With r²SCANh, we obtain for fcc Ca a lattice parameter along the a axis of 5.589 Å. Measurements on it find a = 5.58 Å.

With revPBE, we obtain for A15 GeNb₃ (space group No. 223) an atomic volume of 17.4 Å3/atom. Experimentally, it has a volume of 17.25 Å³/atom (diffraction).

With HSEsol, we obtain for LiO₈V₃ (space group No. 11) (remark: without LO-TO splitting) a maximum zone-center phonon frequency (no LO-TO splitting) of 1122 cm⁻¹.

With evGW0, we obtain for B₂Bi₂O₇Zn (space group No. 32) (r²SCAN-relaxed geometry) a calculated band gap Eg of 4.53 eV. As measured, B2Bi2O7Zn (phase not stated) has a band gap of 3.03 eV.

Calculations on perovskite CrO₃Sm with r²SCAN+D4 yield a vL of 6.78 km s⁻¹, a transverse sound velocity vt of 3.71 km s⁻¹ and a Debye characteristic temperature of 549 K.

With QSGW, we obtain for B1 BaSe (structure from r2SCAN with the rVV10 vdW correction) a calculated band gap Eg of 4.23 eV. Experimentally, BaSe (Fm-3m) has a band gap of 3.58 eV.

With LDA, we obtain for H₂O₄PRb (space group No. 122) a lattice parameter along the a axis of 7.439 Å and a length of lattice vector c of 7.048 Å. As measured, H2O4PRb (I-42d) has a = 7.608, c = 7.296 Å (298 K).

Calculations on BiPS₄ (space group No. 73) with GGA-PBEsol yield a calculated band gap Eg of 1.28 eV.

Calculations on Pb3(B3O7)(NO3) (space group Pnma) with rVV10 yield a calculated band gap Eg of 2.88 eV.

Calculations on Lu5Ge3 (space group P63/mcm) with optB88-vdW yield a formation energy of -0.79 eV/atom. As measured, it has a formation enthalpy of -745 kJ/mol (give or take 0.023, at 298 K).

Calculations on rock-salt LaSb (space group Fm-3m) with RPBE yield a lattice parameter along the a axis of 6.612 Å. In experiments on LaSb (Fm-3m), a = 6.49 Å (rock salt).

With PBE0, we obtain for CoGa3 (space group P42/mnm) a Co spin magnetic moment ms of 0.00 Bohr magnetons.

Calculations on zinc-blende CdSe (space group No. 216) with HSE06 yield a calculated band gap Eg of 1.47 eV. As measured, CdSe (F-43m) has a band gap of 1.7 eV (zincblende, 300 K).

With BLYP, we obtain for CsCl-type RhSc a formation energy of -1.10 eV/atom. As measured, RhSc (Pm-3m) has a formation enthalpy of -189 kJ/mol.

With vdW-DF2, we obtain for hexagonal B₂Mg (remark: without LO-TO splitting) a maximum zone-center phonon frequency (no LO-TO splitting) of 674 cm⁻¹.

With GGA-PBE, we obtain for rutile O₂Ti a formation energy of -3.02 eV/atom. In experiments on it, the formation enthalpy is -3.261 eV/atom (rutile, 298 K).

With r²SCAN, harmonic, we obtain for Bi₂Mo₂O₉ (space group No. 14) an ω_max(Γ) with LO-TO splitting of 925 cm⁻¹.

With HSE06, we obtain for rock-salt FK (r²SCAN-relaxed geometry) (remark: on the structure from r²SCAN) an optical permittivity ε_opt of 1.89. Measurements on FK (Fm-3m) find an electronic permittivity of 1.85.

Calculations on Nb5Ge3 (space group I4/mcm) with RPBE yield a lattice parameter along the a axis of 10.272 Å and a length of lattice vector c of 5.195 Å. Experiment gives it a = 10.14, c = 5.15 Å (W5Si3 type).

With B3LYP, we obtain for CMgNi₃ (space group No. 221) a lattice parameter along the a axis of 3.819 Å. When it is measured, a = 3.806 Å (cubic antiperovskite, powder).

With HSE06+D3, we obtain for orthorhombic BaBr₂ a calculated minimum vertical gap between the valence and conduction bands of 5.32 eV.

With r²SCAN+D4, we obtain for CdS₄Yb₂ (space group No. 227) an atomic volume of 24.3 Å3/atom. When CdS4Yb2 (Fd-3m) is measured, the volume is 24.24 Å³/atom (diffraction).

Calculations on La₅Si₃ (space group No. 140) with r²SCAN+D3 yield a La spin magnetic moment ms of 0.34 Bohr magnetons.

With G0W0 from r²SCAN, we obtain for TlSe-type STl (structure from r2SCAN with the rVV10 vdW correction) a calculated band gap Eg of 1.37 eV. When it is measured, the band gap is 0.9 eV.